When α-V2O5 (Pmmn) (+1.5% shear strain between [010] and [100]) is calculated with r²SCAN (remark: doubtful: two programs disagree under PBEsol), the calculated electronic band gap is 2.2 eV. In the lab, unstrained V2O5 (orthorhombic Pmmn) shows an optical gap of 2.08 eV (powder, 300 K, UV-vis diffuse reflectance). We ran rMS-RPBEl on Bi₃S₃O₂ (I4/mmm, No. 139) (uniaxial [100] strain of +3%, laterally clamped) and found that its calculated electronic band gap is 0.3 eV. We ran HSE12+SOC on Zn₅S₂Se₂Te (R3m, No. 160) and found that its calculated electronic band gap is 1.2 eV. We ran DD-r2SCANH on MgGa₂SiO₆ (R3, No. 146) and found that its calculated electronic band gap is 7.2 eV.